{"compound": "B1 CsCl", "method": "PBEsol", "volume [Å³ per atom]": 41.1, "experiment": "volume 43.24 Å³/atom (diffraction)"}